{"compound": "TiVPd4", "space_group": "C2/m", "method": "MACE-MPA-0 (machine-learned potential)", "remark": "without LO-TO splitting", "ω_max(Γ) [cm^-1]": 201}
{"compound": "Al1 Ir6 Li5", "space_group": "Immm, #71", "method": "PET-OMat-S (machine-learned potential)", "remark": "without LO-TO splitting", "ω_max(Γ) [cm^-1]": 530}
{"compound": "Al6 Co1", "space_group": "R-3m, #166", "method": "EAM (force field)", "remark": "without LO-TO splitting", "ω_max(Γ) [cm^-1]": 296}
{"compound": "Co3 Cu4 Ir1 Te8", "space_group": "R-3m, #166", "method": "PBEsol", "remark": "without LO-TO splitting", "ω_max(Γ) [cm^-1]": 271}
{"compound": "As1 Hf1 Sb1 Ti1", "space_group": "P6_3mc, #186", "method": "HSE06", "remark": "without LO-TO splitting", "ω_max(Γ) [cm^-1]": 269}
{"compound": "C8H20AsLiO4", "space_group": "C2/c, #15", "system": "at 3 gigapascals", "method": "SevenNet-l3i5+D3(BJ) (machine-learned potential)", "remark": "without LO-TO splitting", "ω_max(Γ) [cm^-1]": 3153}
{"compound": "Cu1 La2 Li1 O2 S2", "space_group": "P-4m2, #115", "method": "PBEsol", "remark": "without LO-TO splitting", "ω_max(Γ) [cm^-1]": 483}
{"compound": "Hg2 Se3 Te1 Zn2", "space_group": "C2, #5", "method": "Stillinger-Weber (force field)", "remark": "without LO-TO splitting", "ω_max(Γ) [cm^-1]": 310}
{"compound": "C3H3IN2O3", "space_group": "P2_1/m, #11", "system": "at 1.5 gigapascals", "method": "rVV10", "remark": "without LO-TO splitting", "ω_max(Γ) [cm^-1]": 3128}
{"compound": "Sc3VC2P2", "space_group": "P-3m1", "method": "PET-MAD-S 1.6 (machine-learned potential)", "remark": "without LO-TO splitting", "ω_max(Γ) [cm^-1]": 584}
{"compound": "W3TaSe8", "space_group": "P-6m2", "method": "GFN1-xTB (tight binding)", "remark": "without LO-TO splitting", "ω_max(Γ) [cm^-1]": 308}
{"compound": "As1 Ba2 Cu2 F2 Sb1", "space_group": "P4mm, #99", "method": "PET-MAD-S 1.6 (machine-learned potential)", "remark": "doubtful: it relaxed to a cell whose proportions differ from the given one's by over 8%; without LO-TO splitting", "ω_max(Γ) [cm^-1]": 262}
{"compound": "Br2 Ge1 La2", "space_group": "P-3m1, #164", "method": "rev-vdW-DF2", "remark": "without LO-TO splitting", "ω_max(Γ) [cm^-1]": 179}
{"compound": "Ti3CrN4", "space_group": "R-3m", "method": "SevenNet-0 (machine-learned potential)", "remark": "without LO-TO splitting", "ω_max(Γ) [cm^-1]": 577}
{"compound": "ordered CaSi0.25Ge0.75", "space_group": "Cm, #8", "method": "SevenNet-l3i5 (machine-learned potential)", "remark": "without LO-TO splitting", "ω_max(Γ) [cm^-1]": 258}
{"compound": "potassium hexaiodoplatinate", "space_group": "P4/mnc, #128", "method": "PBEsol", "remark": "without LO-TO splitting", "ω_max(Γ) [cm^-1]": 183, "experiment": "K2PtI6 (P21/c): highest zone-centre phonon = 184 cm⁻¹ (295 K, infrared absorption)"}
{"compound": "Ba2 Mg1 S3", "space_group": "P-3m1, #164", "method": "PBEsol", "remark": "without LO-TO splitting", "ω_max(Γ) [cm^-1]": 290}
{"compound": "Al2 Cu1 In1 O4", "space_group": "P-6m2, #187", "system": "-0.75% [11-20] uniaxial strain", "method": "PBEsol", "remark": "without LO-TO splitting", "ω_max(Γ) [cm^-1]": 787}
{"compound": "C2 Cr3 Ga1", "space_group": "P6_3/mmc, #194", "method": "PBEsol", "remark": "without LO-TO splitting", "ω_max(Γ) [cm^-1]": 685}
{"compound": "Ag5 Cu1", "space_group": "P4/mmm, #123", "method": "PBEsol", "remark": "without LO-TO splitting", "ω_max(Γ) [cm^-1]": 200}
{"compound": "tetragonal BaCu2S2", "system": "[001]–[100] shear strain: +1.8%", "method": "MACE-MPA-0 (machine-learned potential)", "remark": "without LO-TO splitting", "ω_max(Γ) [cm^-1]": 256}
{"compound": "ordered YTe0.5S0.5", "space_group": "R-3m, #166", "method": "PET-MAD-S 1.6 (machine-learned potential)", "remark": "without LO-TO splitting", "ω_max(Γ) [cm^-1]": 297}
{"compound": "La1 Mg1 P1 S1", "space_group": "R-3m, #166", "method": "PET-MAD-S 1.6 (machine-learned potential)", "remark": "without LO-TO splitting", "ω_max(Γ) [cm^-1]": 331}
{"compound": "As1 B1 Ga1 P1", "space_group": "R3m, #160", "system": "+1.2% equibiaxial strain in (0001)", "method": "HSE06", "remark": "without LO-TO splitting", "ω_max(Γ) [cm^-1]": 729}